DFT results

r2SCAN gives Zr substituting for Nb in NbIr (space group P4/mmm) (1 in 16) a substitutional energy of -0.40 eV.

HSE06 predicts that a (110)-oriented film of YPtPdIn (t ≈ 12 Å, outermost In atoms replaced with Cd) has a work function of 3.58 eV.

PBEsol gives orthorhombic VMo₁₁ (space group Immm) a mean atomic volume of 15.1 Å³ per atom.

r2SCAN+rVV10 predicts that tetragonal TiRh₂Al(100) surface (space group I4/mmm) (film thickness 8.2 Å) has a theoretical bandgap of 0.00 eV.

vdW-DF-cx predicts that orthorhombic Zr₃ZnN(110) surface (space group Cmcm) (film thickness 12.7 Å) has a density of states within about 0.2 eV of the Fermi energy of 0.898 states/eV per atom.

r2SCAN predicts that a neutral vacant Zn site (site 2 of 3) in tetragonal Ba₂Au₃Zn₄Al (space group P-4m2) (pure-element reservoirs, 40-atom supercell) has an energy of formation of 0.61 eV.

MACE-MPA-0+D3(BJ) (machine-learned potential) gives a neutral vacant C site (site 3 of 5) in triclinic MgC₅P₂H₁₆O₉Cl₂ (space group P-1) (pure-element reservoirs, 70-atom supercell) an energy of formation of 0.87 eV.

PBEsol gives orthorhombic Ir₅RhAl₆(010) surface (space group Cmmm) (film thickness 6.3 Å) a surface energy γ of 2.20 J m-2.

rMS-RPBEl gives a (100) film of CoSe2 (about 9 Å thick) a work function of 4.99 eV.

HSEsol predicts that a neutral vacant Mg site (next to 10 Mg) in triclinic SrMg₁₁Ni (space group P-1) (26-site supercell) has a density of states within about 0.4 eV of the Fermi energy of 0.441 states/eV per atom.

r2SCAN+SOC predicts that tetragonal Hf₂PtSi₂ (space group P4/mbm) has a density of states within about 0.2 eV of the Fermi energy of 0.397 states/eV per atom.

HSE06 predicts that neutral Li at an interstitial site in monoclinic Sr₂ScSbO₆ (space group C2/m) (30-site supercell) has a theoretical widest band gap in the vicinity of the Fermi level of 5.181 eV and a theoretical ε(lowest unoccupied) − ε(highest occupied) of 0.000 eV.

r2SCAN gives a (010) slab of cobaltite (cobalt arsenic sulfide) (film thickness 11.0 Å) an ionization energy of 5.06 eV.

r2SCAN+SOC gives the (100) surface of BaMgPtGe2 (space group I-4m2) (8.8 Å film) a theoretical bandgap of 0.00 eV.

PET-OMat-S (machine-learned potential) gives a neutral Cu-on-Ti antisite defect (site 2 of 3) in tetragonal Ti₅CuAl₄ (space group P4/mmm) (pure-element reservoirs, 40-atom supercell) an energy of formation of 0.67 eV.

r2SCAN predicts that orthorhombic CaAu₅GaGe (space group Imm2) has a density of states within about 0.4 eV of the Fermi energy of 0.339 states/eV per atom.

r2SCAN gives the (101) surface of HfTi2Al4 (space group I4/mmm) (4.1 Å film) a surface energy γ of 1.87 J m-2.

PBEsol gives a neutral Cu-on-Si antisite in LuCu2Si2 (space group I4/mmm) (25-atom cell) a density of states within about 0.4 eV of the Fermi energy of 0.283 states/eV per atom.

LDA predicts that tetragonal Ir₂Rh(001) surface (space group I4₁/amd) (film thickness 17.2 Å) has a density of states within about 0.2 eV of the Fermi energy of 1.091 states/eV per atom.

PET-OMAD-S (machine-learned potential) gives orthorhombic Au₆Ag₅Cu (space group Immm) a mean atomic volume of 16.3 Å³ per atom.

HSE06 gives tetragonal Ti₂W (space group I4/mmm) a theoretical bandgap of 0.00 eV.

r2SCAN+SOC gives rhombohedral ordered HfAs₀.₅P₀.₅(11-20) surface (space group R3m) (film thickness 10.9 Å) a density of states within about 0.2 eV of the Fermi energy of 0.450 states/eV per atom.

LDA predicts that tetragonal Ta₂NbSe₁₂I (space group P-42₁c) (remark: doubtful: it includes the strain energy of another functional's geometry) has an alloy formation enthalpy from the P4/mnc parent compounds Nb₃Se₁₂I and Ta₃Se₁₂I of -4.382 meV atom⁻¹.

rev-vdW-DF2 predicts that the (100) surface of BaAu2P4 (space group Fddd) (6.5 Å film) has a work function of 4.48 eV.

HSE06 gives a neutral Ti-on-Pt antisite defect in tetragonal TiIrPt₂ (space group P4/mmm) (32-site supercell) a density of states within about 0.4 eV of the Fermi energy of 0.370 states/eV per atom.

GW (G0W0@r2SCAN) gives post-perovskite MgGeO3 (space group Cmcm) a theoretical widest band gap in the vicinity of the Fermi level of 5.490 eV and a theoretical ε(lowest unoccupied) − ε(highest occupied) of 5.490 eV. Experimentally, MgGeO3 (Pbca) has an optical gap of 5.68 eV (polycrystal, 295 K, diffuse reflectance).

LDA gives As replacing Bi (8-fold site) in tetragonal CuHf₂Bi₃ (space group P-4m2) (substituted fraction x = 1/12) (remark: doubtful: it includes the strain energy of another functional's geometry) a substitutional energy of -0.89 eV.

r2SCAN gives a (100) slab of orthorhombic CuTa₂O₆ (copper(II) tantalate) (space group Imm2) (film thickness 8.5 Å) an ionization energy of 7.14 eV.

HSE06 predicts that Sn replacing Ta in cubic Ba₂CoTaO₆ (space group Fm-3m) (substituted fraction x = 1/4) has a cell spin magnetic moment of 0.985 μB and a maximum local spin moment of 0.117 μB.

HSE06 predicts that monoclinic ordered Ta₀.₅Nb₀.₅P(010) surface (space group Pc) (film thickness 14.1 Å) has a theoretical smallest direct gap of 0.265 eV.

MACE-MPA-0 (machine-learned potential) predicts that Ta replacing Ru in tetragonal Ca₂Ru₂O₇ (space group I4₁/amd) (substituted fraction x = 1/8) has a substitutional energy of -6.99 eV.

r2SCAN+SOC gives BaMgAg2In (space group I-4m2) a density of states within about 0.2 eV of the Fermi energy of 0.550 states/eV per atom.